DFT results

[revPBE] Magnéli phase V4O7: longitudinal elastic wave velocity = 8.08 km s⁻¹, speed of sound (shear) = 4.26 km s⁻¹, Debye temp. = 647 K [expt.: Debye temperature 729 K]
[r2SCAN+D3] hexagonal ReB2 [P63/mmc]: longitudinal elastic wave velocity = 7.70 km s⁻¹, speed of sound (shear) = 4.82 km s⁻¹, Debye temp. = 756 K [expt.: Debye temperature 731 K (hexagonal ReB2 type, 295 K, from elastic constants, resonant ultrasound spectroscopy)]
[rev-vdW-DF2] Ce3Pd3Bi4 [I-43d]: longitudinal elastic wave velocity = 3.51 km s⁻¹, speed of sound (shear) = 1.84 km s⁻¹, Debye temp. = 210 K
[PBE+D3] Mg2Si [Fm-3m]: longitudinal elastic wave velocity = 7.78 km s⁻¹, speed of sound (shear) = 4.90 km s⁻¹, Debye temp. = 586 K [expt.: Debye temperature 578 K (from elastic constants, from measured elastic constants)]
[optB88-vdW] Pd: longitudinal elastic wave velocity = 4.42 km s⁻¹, speed of sound (shear) = 1.92 km s⁻¹, Debye temp. = 256 K [expt.: longitudinal speed of sound 4.68 km/s, transverse speed of sound 1900 m/s (fcc), Debye temperature 271 K (compiled low-temperature limit)]
[optB88-vdW] CdSnP2 chalcopyrite: longitudinal elastic wave velocity = 4.52 km s⁻¹, speed of sound (shear) = 2.44 km s⁻¹, Debye temp. = 271 K [expt.: Debye temperature 264 K (chalcopyrite)]
[DFT-PBE] body-centered cubic Na: longitudinal elastic wave velocity = 3.34 km s⁻¹, speed of sound (shear) = 1.64 km s⁻¹, Debye temp. = 152 K [expt.: longitudinal speed of sound 3200 m/s (bcc), transverse speed of sound 1.7 km/s (293 K), Debye temperature 158 K (low-temperature value)]
[DFT-PBEsol] Li2MoO4 [R-3]: longitudinal elastic wave velocity = 4.62 km s⁻¹, speed of sound (shear) = 2.32 km s⁻¹, Debye temp. = 321 K